First-principles data

AlMg2B6 (No. 166) by r2SCAN -> compression modulus 172 GPa
GaCuTi4N2 (No. 187) by PBEsol -> density of states N(E) averaged over approximately E_F ± 0.2 eV 0.601 states/eV per atom, C11 309.0 GPa, C12 95.11 GPa, C13 109.1 GPa, C33 285.9 GPa, C44 35.99 GPa
Pb2ZnBeSbPAs2 (No. 1) by PET-MAD-S 1.6 (machine-learned potential) -> G_H 28.48 GPa, modulus of elasticity (Hill average) 73.02 GPa, Γ-point frequency of the computational cell's topmost phonon branch 521.5 cm-1, BeZnPb2P2As2–BeZnPb2Sb2As2 mixing energy (P1 endmembers as reference) 9.568 meV atom⁻¹, Poisson's ratio (Hill) 0.282, longitudinal sound velocity v_l (polycrystalline) 3.828 km s⁻¹
AlMo2VC2 (No. 194) by r2SCAN-L -> theoretical band-gap energy 0.00 eV
Ba5Ca3Cd2 (P1) by r2SCAN+D3(BJ) -> enthalpy of formation -0.11 eV atom⁻¹
alpha-CF4, at 4 gigapascals by r2SCAN+D3(BJ) -> average volume per atom 10.1 Å3/atom; vs measured: CF4 (C2/c) at ambient pressure: volume 13.28 Å³/atom (diffraction)
BaGe3Si (I4mm) by PBEsol+SOC -> density of states N(E) averaged over approximately E_F ± 0.2 eV 0.400 states/eV per atom
CuAuCs4As2 (No. 12), at 6 gigapascals by r2SCAN (remark: without LO-TO splitting) -> top zone-centre optical mode 296 cm-1
Ta2VCrCo2 (C2/m) by HSE06 -> enthalpy of formation 0.21 eV atom⁻¹
CoV2 (No. 140), at the lattice parameters of Ta2Co by HSE06 -> lowest zone-centre optic mode frequency (negative when imaginary) -129.1 cm-1
RbGaGe (P63/mmc) by r2SCAN -> hole effective mass (harmonic mean over directions) 0.057 m_0
TlRbSe (No. 160), at the lattice parameters of RbTlS by HSE06 -> theoretical band-gap energy 1.92 eV
Pd3MgO6 (Cmmm) by r2SCAN -> crystal density 6.660 g/cm³, average nearest-neighbour interatomic distance 1.995 Å, lattice constant a 7.090 Å, b-axis length 9.878 Å, c-axis lattice parameter 3.130 Å, average distance from the Mg site to its 8 nearest neighbors 2.278 Å
CdLi2GeSe2Te2 (No. 42), (010) plane strained biaxially by +1% by HSE06 -> average volume per atom 28.1 Å3/atom
BaNaSF (No. 129), +3.6% [001] uniaxial strain by HSE06 -> theoretical min. direct gap 4.236 eV
HfGe (No. 11) by r2SCAN -> average volume per atom 18.1 Å3/atom
Al4InSb5 (No. 44) by HSE06 -> theoretical band-gap energy 1.66 eV
InRbO2 (No. 166) by r2SCAN -> theoretical min. direct gap 2.913 eV
Cd2AgCuBa2S5 (No. 8), (001) plane strained biaxially by +2.25% by MACE-MPA-0+D3(BJ) (machine-learned potential) (remark: without LO-TO splitting) -> top zone-centre optical mode 286 cm-1
RuLaGe (No. 194) by HSE06 -> density of states N(E) averaged over approximately E_F ± 0.2 eV 0.634 states/eV per atom
Al2Pd4Mg3 (No. 164) by r2SCAN+SOC -> density of states N(E) averaged over approximately E_F ± 0.2 eV 0.351 states/eV per atom
CuScO2 (Pna21) by B1WC -> theoretical band-gap energy 2.62 eV; vs measured: CuScO2 (phase not stated): optical gap 3.3 eV
ZnHg3S4 (R3m) by PBEsol -> lowest zone-centre optic mode frequency (negative when imaginary) 21.73 cm-1
TiBC (P63/mmc) by PBEsol -> compression modulus 280 GPa
Sn2AlGaFe4 (No. 47) by BLYP -> density of states N(E) averaged over approximately E_F ± 0.2 eV 0.954 states/eV per atom, largest local magnetic moment (spin contribution) 0.021 Bohr magnetons
AuPtY2 (No. 225) by r2SCAN -> compression modulus 108 GPa
AgPdSrBa (No. 38) by r2SCAN -> lattice constant a 4.773 Å, b-axis length 4.440 Å, c-axis lattice parameter 11.82 Å, crystal density 5.826 g/cm³, average nearest-neighbour interatomic distance 3.086 Å, minimum first-shell coordination distance d_min of Sr 3.242 Å
Pb3S2Se (No. 15), (001) plane strained biaxially by -1.6% by r2SCAN+rVV10 -> strain energy per atom 3.544 meV atom⁻¹, mean in-plane normal stress in the tension-positive convention -1.327 GPa
ZrSc7Sb4 (I-42m) by BLYP (remark: doubtful: it includes the strain energy of another functional's geometry) -> enthalpy of formation -0.69 eV atom⁻¹
Ti2PbSnO6 (No. 99) by OFR2 -> average volume per atom 13.0 Å3/atom
Cu2SiS2Te (Imm2), at 16 GPa by PET-OMat-S+D3(BJ) (machine-learned potential) -> average volume per atom 17.0 Å3/atom
Ti3Mn2Fe (P4/mmm), -1.5% biaxial strain in the (001) plane by PBEsol+DMFT -> largest lasting magnetic moment of any d shell in the paramagnetic regime 0.386 Bohr magnetons, highest instantaneous on-site magnetic moment of the d electrons 1.918 Bohr magnetons, m*/m_band 1.350